Computed values

Formula  Symmetry  System  Theory  Volume per atom [Å^3/atom]  measured
LiTiO3  P4mm  -  r2SCAN+rVV10  11.5  -
PbGeSSe  P4/mmm  -  SevenNet-l3i5 (machine-learned potential)  25.5  -
BaHfO2F2  R3m  P = 3 GPa  PET-OMAD-S (machine-learned potential)  14.0  -
ZnCl2  C2/m  -  optB88-vdW  21.5  ZnCl2 (P21/c): volume = 25.33 Å³/atom (diffraction)
Hf3ZrO8  P-42m  uniaxial strain ε = -1% along [001]  PET-OMat-S+D3(BJ) (machine-learned potential)  11.0  -
TiAlO3  R3c  -  MACE-MPA-0 (machine-learned potential)  9.6  -
ScInN2  Cm  -1.5% uniaxial strain along [010]  DFT (PBE)  12.2  -
alpha2-Ti3Ga  -  under biaxial strain of +1.5% in the (0001) plane  DFT (r2SCAN)  16.5  unstrained Ti3Ga (P63/mmc): volume = 16.54 Å³/atom (diffraction)